Formula & Symmetry & Functional & Result & expt. \\
\hline
VPd$_{5}$Au$_{2}$ & I4/mmm & DFT (r2SCAN) & N(E$_{F}$) including spin-orbit coupling 0.54 per eV per atom & - \\
Sc$_{6}$SiSe$_{3}$S$_{2}$ & C2/m & DFT (r2SCAN) & second-order elastic constant C$_{11}$ 162 GPa; second-order elastic constant C$_{12}$ 46.4 GPa; second-order elastic constant C$_{13}$ 59.0 GPa; second-order elastic constant C$_{22}$ 162 GPa; second-order elastic constant C$_{23}$ 59.2 GPa; second-order elastic constant C$_{33}$ 152 GPa & - \\
RhPdZnIn & Pmmm & DFT (r2SCAN) & real dielectric function ε$_{1}$(633 nm) -3.7; Im(ε) at 633 nm 17 & - \\
Hf$_{5}$N$_{4}$ & I4/m & DFT (r2SCAN) & reflectance at a wavelength of 450 nm 59 %; reflectance at a wavelength of 550 nm 68 %; reflectance at a wavelength of 633 nm 61 %; reflectance at a wavelength of 650 nm 59 % & - \\
Hf$_{4}$MoIr$_{3}$ & I4/mmm & DFT (r2SCAN) & shear modulus 90.2 GPa; modulus of elasticity 237 GPa; ν 0.31; density 16.5 g/cm³; bulk modulus −V(∂P/∂V) 212 GPa; universal anisotropy 0.13 & - \\
FeCo5Ga6 & Immm & DFT (r2SCAN) & max. atomic-sphere spin moment m$_{s}$ 1.65 μ_B & - \\
Sc$_{4}$Rh$_{3}$Al & P4/mmm & DFT (r2SCAN) & absolute value of the nuclear quadrupole coupling constant of aluminum 0.531 MHz; highest Al NQR frequency 0.159 MHz & - \\
calcium titanate & R$\bar{3}$ & hybrid DFT (HSE06) & calculated min. direct gap 5.43 eV; calculated band gap including spin-orbit coupling 5.43 eV & CaTiO3 (Pnma): band gap 3.49 eV; CaTiO3 (orthorhombic perovskite, Pnma): smallest direct gap 3.5 eV (Gamma-Gamma, approximate) \\
Rb$_{2}$NpCl$_{4}$F$_{2}$ & C2/m & r2SCAN+U & shortest Np–F distance 2.10 Å; shortest Np–Cl distance 2.66 Å; shortest Rb–F distance 2.86 Å & - \\
SrEuCu$_{2}$Sn$_{4}$ & Amm2 & DFT (r2SCAN) & V/N 25 Å³ per atom & - \\
Ta$_{5}$Cu$_{4}$Ge$_{4}$ & I4/m & DFT (r2SCAN) & L* (CIELAB colour) 76; redness (a*) 1; b* value 4; C* (CIELAB color) 4 & - \\
Sr$_{2}$LaSi$_{4}$ & Immm & DFT (r2SCAN) & V/N 25 Å³ per atom & - \\
Sr$_{2}$Au$_{3}$In$_{6}$ & P$\bar{6}$2m & DFT (r2SCAN) & calculated band gap including spin-orbit coupling 0.00 eV & - \\
Ta4ZnC2As & P-6m2 & DFT (r2SCAN) & average Bader volume of Ta 13.3 Å³; average Bader volume of Zn 18.7 Å³; average Bader volume of C 11.5 Å³; average Bader volume of As 18.9 Å³ & - \\
K$_{3}$NaNp$_{2}$Te$_{6}$ & C2/m & r2SCAN+rVV10 & m* of holes at 15° from the a-axis 7.6 m_0; b-axis hole effective mass 12 m_0; hole mass 15° off the ab-plane normal 18 m_0 & - \\
Cs3Sc2PuTe6 & C2/m & r2SCAN+rVV10 & m$_{e}$* along a 6.5 m_0; m$_{e}$*[010] 11 m_0 & - \\
triclinic bismuth tantalate & - & hybrid DFT (HSE06) & calculated band gap 4.2 eV & band gap 2.77 eV (powder, UV-visible diffuse reflectance) \\
La$_{2}$NiIr$_{2}$ & Immm & DFT (r2SCAN) & resistivity–mean free path product along the worst axis 36.8 ×10⁻¹⁶ Ω m² & - \\
Rb$_{4}$Br$_{3}$Cl & Pm$\bar{3}$m & r2SCAN with spin–orbit coupling & r2SCAN band gap with spin-orbit coupling 4.95 eV & - \\
Mg$_{3}$HfZr & P6$_{3}$mc & DFT (r2SCAN) & heat of formation 0.1 eV per atom & - \\
C$_{4}$H$_{10}$Cl$_{4}$O$_{2}$W & Cc & r2SCAN+rVV10 & V/N 12 Å³ per atom & volume 12.77 Å³/atom (100 K, diffraction) \\
C$_{10}$H$_{7}$ClN$_{4}$ & P$\bar{1}$ & r2SCAN+rVV10 & hole effective mass m$_{h}$* at 6° to the [111] axis 3.2 m_0; hole effective mass m$_{h}$* at 9° to the [01$\bar{1}$] axis 5.7 m_0; valence-band hole effective mass at an angle of 19° to the reciprocal axis a* 9.9 m_0 & - \\
CsTlGeOS$_{2}$ & C2/m & hybrid DFT (HSE06) & calculated min. direct gap 3.59 eV; calculated band gap including spin-orbit coupling 3.29 eV; calculated lowest direct bandgap including spin-orbit interaction 3.41 eV & - \\
La$_{2}$Ni$_{2}$Cu$_{3}$ & C2/m & DFT (r2SCAN) & average Bader volume of La 22.0 Å³; average Bader volume of Ni 15.5 Å³; average Bader volume of Cu 16.2 Å³ & - \\
Cu$_{2}$SnTe$_{3}$ & Cc & r2SCAN+rVV10 & resistivity–mean free path product along the worst axis 609 ×10⁻¹⁶ Ω m² & - \\
ScAg$_{4}$In & F$\bar{4}$3m & DFT (r2SCAN) & average Bader volume of Sc 13.2 Å³; average Bader volume of Ag 19.4 Å³; average Bader volume of In 24.3 Å³ & - \\
Hf$_{2}$IrZn & P4/mmm & DFT (r2SCAN) & interband contribution to ε$_{2}$ at 3 eV 12; interband contribution to ε$_{2}$ at 5 eV 13 & - \\
Li$_{2}$RhAl & F$\bar{4}$3m & DFT (r2SCAN) & heat of formation -0.5 eV per atom & - \\
C$_{18}$H$_{10}$N$_{4}$O$_{4}$Zn & P$\bar{1}$ & r2SCAN+rVV10 & shortest C–H distance 1.08 Å; shortest C–O distance 1.23 Å; shortest C–N distance 1.32 Å; NN C–C separation 1.33 Å; shortest Zn–O distance 1.94 Å & - \\
Sc$_{2}$Mn$_{2}$Fe$_{15}$ & R$\bar{3}$m & DFT (r2SCAN) & magnetic moment per atom 2.3 μB/atom & - \\
Mg3PdAu2 & P4/mmm & DFT (r2SCAN) & interband contribution to ε$_{2}$ at 0.5 eV 59; interband contribution to ε$_{2}$ at 0.75 eV 41; interband contribution to ε$_{2}$ at 1 eV 25; interband contribution to ε$_{2}$ at 1.25 eV 22; interband contribution to ε$_{2}$ at 1.5 eV 15; interband contribution to ε$_{2}$ at 2 eV 12 & - \\
Zr$_{3}$TiTe$_{4}$ & Pmn2$_{1}$ & DFT (r2SCAN) & average Bader volume of Zr 17.0 Å³; average Bader volume of Ti 13.8 Å³; average Bader volume of Te 32.3 Å³ & - \\